crystal, space group, system, theory, remark, calculated electronic band gap [eV], lab value
AlB2-type B2V, -, -, BLYP, -, 0.00, "band gap = 0 eV (a metal, no gap)"
Ni7PtSi8, Cm, external pressure of 2.5 GPa, GGA-PBE, -, 0.00, -
Ga2AlBP4, Pm, -, HSE06@PBE, -, 1.47, -
Sc5AlN6, P4/mmm, -, r²SCAN, -, 0.40, -
cubic BiRb3, -, -0.75% uniaxial deformation along [111], HSEsol, -, 0.49, -
Ba2Au3Sb3O8, R32, at 7.5 GPa, PW91, -, 0.00, -
AlAsPTl, P3m1, -, GW (G0W0@PBE), -, 0.62, -
Janus SSeSn, P3m1, -, PBE0, -, 2.08, "SSeSn (alloy, P-3m1): band gap = 1.59 eV (nanostructure, diffuse reflectance)"
C2SiV, P6_3mc, -2.25% uniaxial deformation along [1-100], r²SCAN+rVV10, -, 0.00, -
F6PdPt, R-3, -, HSEsol, -, 0.00, -
ZnSiO3, C2/m, +3% uniaxial strain along [010], GGA-PBEsol, -, 2.57, -
Al2AsSb, P3m1, +1% biaxial strain in the (0001) plane, GGA-PBEsol, -, 0.21, -
Al2SeS, -, "sheet, +1.5% biaxial strain in its plane", HSE, -, 2.74, -
WMo3S8, Pmm2, +2% biaxial strain in the (010) plane, GFN1-xTB (tight binding), doubtful: it relaxed to a cell whose proportions differ from the given one's by over 8%, 0.71, -
MgZn2Se3, Imm2, -, HSE06@PBE, -, 2.71, -
In2AlAs3, I-4m2, -, GGA-PBEsol, doubtful: the gap is so narrow that the bands may be crossed or inverted, 0.02, -
Ag5AsInO6, P312, ε_biax = +1% in the (0001) plane, GGA-PBEsol, -, 0.00, -
Al2O3, R-3, -, GGA-PBE, -, 5.76, "Al2O3 (α (sapphire), R-3c): band gap = 8.8 eV"
Si5C4Ge, I-4, -1% biaxial strain in the (001) plane, HSE06@PBE, -, 1.52, -
Ca2Mn3O8, C2/m, -, WC, -, 0.91, -
Ti2ZrO6, Immm, -, HSE, -, 2.98, -
Al2BaO6Ti, P2_1/m, -, HSE03, -, 2.84, -
Al3B2InN6, Cm, -, PBE0@PBE, -, 3.06, -
Ag2BaSe4Sn, I222, +1.5% uniaxial deformation along [001], PBE0, -, 1.41, "unstrained Ag2BaSe4Sn (orthorhombic, I222): band gap = 1.42 eV"